AlGaNP (P3m1) | GGA-PBEsol | lattice constant a: 3.461 Å | lattice constant c: 5.796 Å
Mo3CsSe3 (P63/m), Cl replacing Se, substitution level 1/12 | GGA-PBEsol | lattice constant a: 9.546 Å | lattice constant c: 4.467 Å | mean distance from the doped site to its 4 nearest neighbours: 2.605 Å | change in volume per atom: -0.252 %
NiPdCoMn (Pmm2) | GGA-PBEsol | lattice constant a: 2.636 Å | lattice constant b: 3.557 Å | lattice constant c: 5.202 Å | density: 9.496 g/cm³ | mean distance to the nearest neighbour: 2.461 Å | shortest distance between two atoms: 2.413 Å
Mn2NdSi2 (I4/mmm), Ca replacing Nd, substitution level 1/5 | GGA-PBEsol | lattice constant a: 3.881 Å | lattice constant c: 10.41 Å | mean distance from the doped site to its 16 nearest neighbours: 3.138 Å | change in volume per atom: -0.106 %
ordered Sc0.75In0.25N (Cmmm), Al replacing In, substitution level 1/4 | GGA-PBEsol | lattice constant a: 6.308 Å | lattice constant b: 9.015 Å | lattice constant c: 3.180 Å | mean distance from the doped site to its 6 nearest neighbours: 2.162 Å | change in volume per atom: -2.134 %
BaCaW2O8 (C2) | GGA-PBE | lattice constant a: 7.833 Å | lattice constant b: 12.22 Å | lattice constant c: 5.539 Å
Heusler SnAg2Li, Cd replacing Ag, 6.25% Cd doping | GGA-PBE | lattice constant a: 6.707 Å | mean distance from the doped site to its 8 nearest neighbours: 2.965 Å | change in volume per atom: 1.013 %
indium monosulfide (R3m) | PBE+D3(BJ) | lattice constant a: 3.886 Å | lattice constant c: 24.06 Å | density: 4.650 g/cm³ | mean distance to the nearest neighbour: 2.534 Å | mean distance from S to its 3 nearest neighbours: 2.534 Å; vs observed: InS (Pnnm): density 5.18 g/cm³
MoHfC (P3m1) | GGA-PBE | lattice constant a: 3.137 Å | lattice constant c: 5.006 Å | density: 11.15 g/cm³ | mean distance to the nearest neighbour: 2.188 Å | shortest distance between two atoms: 2.151 Å
In4PAsSb2 (Cm), Si replacing Sb (site 2 of 2), +3% biaxial strain in the (001) plane (indexed on the ordered cell), 25% Si doping | GGA-PBEsol | lattice constant a: 15.15 Å | lattice constant b: 4.552 Å | lattice constant c: 7.260 Å | mean distance from the doped site to its 4 nearest neighbours: 2.609 Å | change in volume per atom: -3.211 %
Mn3Se2Te (P-3m1) | GGA-PBEsol | lattice constant a: 3.826 Å | lattice constant c: 9.371 Å
rock-salt niobium monocarbide (Fm-3m), Cl replacing C, 6.25% Cl doping | r²SCAN | lattice constant a: 4.533 Å | mean distance from the doped site to its 6 nearest neighbours: 2.537 Å | change in volume per atom: 3.526 %
Zn2SrSb2 (P-3m1) | GGA-PBEsol | lattice constant a: 4.476 Å | lattice constant c: 7.603 Å | density: 5.815 g/cm³ | mean distance to the nearest neighbour: 2.807 Å | shortest distance between two atoms: 2.684 Å; vs observed: a = 4.503, c = 7.721 Å (polycrystal)
MnRhAs (P-62m) | GGA-PBEsol | lattice constant a: 6.412 Å | lattice constant c: 3.590 Å; vs observed: a = 6.482, c = 3.714 Å (diffraction)
ordered Ge1.5Si5.5C (Cm) | GGA-PBEsol | lattice constant a: 25.15 Å | lattice constant b: 3.647 Å | lattice constant c: 6.379 Å | density: 3.229 g/cm³ | mean distance to the nearest neighbour: 2.146 Å | β of the conventional cell: 104.5 °
Mo3NbSe8 (Imm2), Bi replacing Mo (site 2 of 2), substitution level 1/6 | PBE+D3(BJ) | lattice constant a: 3.411 Å | lattice constant b: 25.24 Å | lattice constant c: 5.865 Å | mean distance from the doped site to its 6 nearest neighbours: 2.778 Å | change in volume per atom: 5.746 %